Simulation summary

Formula & Space group & Case & lab value & Theory & Volume [Å³/atom] \\
\hline
CoAl & R-3m & no spin & - & DFT-r2SCAN & 11.9 \\
magnesium tin arsenide MgSnAs$_2$ & R3m & -4.5% uniaxial strain along [0001] & - & DFT-PBEsol & 26.8 \\
Pd & Fm-3m & -1% biaxial strain in the (001) plane & unstrained Pd (Fm-3m): volume = 14.71 Å³/atom (diffraction) & GFN1-xTB (tight binding) & 15.8 \\
ScHf2Nb & Pmm2 & -1% biaxial strain in the (001) plane & - & DFT-PBE & 21.4 \\
wurtzite GaN & P6$_3$mc & +1% biaxial strain in the (0001) plane & unstrained GaN (P63mc): volume = 11.52 Å³/atom (diffraction) & rSCAN & 11.8 \\
Ag & Fm-3m & - & volume = 17.05 Å³/atom (293 K, diffraction) & LAK & 19.4 \\
In$_5$PAs$_2$Sb$_2$ & R3m & -1% biaxial strain in the (0001) plane & - & MACE-MPA-0 (machine-learned potential) & 31.1 \\
rhombohedral BiFeO$_3$ & R3c & -0.5% biaxial strain in the (0001) plane & unstrained BiFeO3 (R3c): volume = 12.48 Å³/atom (diffraction) & DFT-PBE & 12.7 \\
SiGe & Imm2 & - & - & DFT-r2SCAN & 21.4 \\
Zr4AlSn & P-6m2 & - & - & DFT-PBE & 21.7 \\
lithium niobium bismuth oxide Li$_2$NbBiO$_6$ & R-3 & - & - & DFT-PBE & 11.6 \\
OsRuB4 & Pmm2 & - & - & MACE-MPA-0 (machine-learned potential) & 8.9 \\